Simulation summary

When RbKAgO(NO3) (Pca21, #29) is calculated with HSE06, the calculated smallest direct gap is 2.16 eV.
We ran r²SCAN+rVV10 on MgMoF8 (P-421m, #113) and found that its calculated smallest direct gap is 0.72 eV.
When In4Hf3O12 (R3) is calculated with HSE06, the calculated smallest direct gap is 4.31 eV.
We ran HSE06 on Bi3O2SeSCl (P4/nmm, #129) and found that its calculated smallest direct gap is 1.14 eV.
We ran HSE06 on Mn2VO5 (C2/c, #15) and found that its calculated smallest direct gap is 2.72 eV, its density is 4.10 g/cm^3 and its E_hull (compound itself excluded from the hull) is 29 meV per atom.
When La2HfO5 (P21/c, #14) is calculated with HSE06, the calculated smallest direct gap is 5.67 eV and the calculated E_g (with SOC) is 5.63 eV.
We ran r²SCAN+rVV10 on ZnGaSnSb3 (Cm, #8) and found that its calculated smallest direct gap is 0.19 eV.
We ran HSE06 on Cu5FeO4 (C2) and found that its calculated smallest direct gap is 1.95 eV, its density is 5.27 g/cm^3 and its E_hull (compound itself excluded from the hull) is 49 meV per atom.
We ran HSE06 on K4CaAl2H12 (R-3m) and found that its calculated smallest direct gap is 4.27 eV.
We ran HSE06 on Na2BeO2 (Fmmm) and found that its calculated smallest direct gap is 4.75 eV.
When Cu2MnCl4 (I-42m, #121) is calculated with HSE06, the calculated smallest direct gap is 3.14 eV, the density is 3.22 g/cm^3 and the E_hull (compound itself excluded from the hull) is 22 meV per atom.
We ran HSE06 on MnAlZrO5 (Cmc21) and found that its calculated smallest direct gap is 3.57 eV and its density is 4.48 g/cm^3.
We ran r²SCAN on Zn3WO5 (P1, #1) and found that its calculated smallest direct gap is 0.43 eV.
We ran HSE06 on ZrRuO4 (P21212, #18) and found that its calculated smallest direct gap is 0.36 eV.
We ran HSE06 on GaAl3N4 (Pm, #6) and found that its calculated smallest direct gap is 4.95 eV, its density is 4.04 g/cm^3 and its E_hull (compound itself excluded from the hull) is 4 meV per atom. Measurements on GaAl3N4 (alloy, P63mc) find a band gap of 5.2 eV (film, doped, 295 K, photoluminescence).
When Al3Sn2F17 (Cm, #8) is calculated with HSE06, the calculated smallest direct gap is 6.06 eV.
When Th3IrO4H5 (P4/mbm, #127) is calculated with HSE06, the calculated smallest direct gap is 0.90 eV.
When GeSb2Se6 (P-1, #2) is calculated with r²SCAN+rVV10, the calculated smallest direct gap is 0.80 eV.
When MoAgSbS (P63mc, #186) is calculated with HSE06, the calculated smallest direct gap is 1.13 eV.
When MnFe6In4AlO18 (P1, #1) is calculated with r²SCAN+U+rVV10, the calculated smallest direct gap is 1.32 eV.
When NaGaAl2As2Se2 (P-4m2, #115) is calculated with HSE06, the calculated smallest direct gap is 2.14 eV.
When CrMoO3 (R-3, #148) is calculated with r²SCAN+U, the calculated smallest direct gap is 3.00 eV.
When Be2SiSe4 (I-4) is calculated with HSE06, the calculated smallest direct gap is 2.86 eV.
We ran r²SCAN+U on Sc2GaTiO6 (Pna21) and found that its calculated smallest direct gap is 1.71 eV.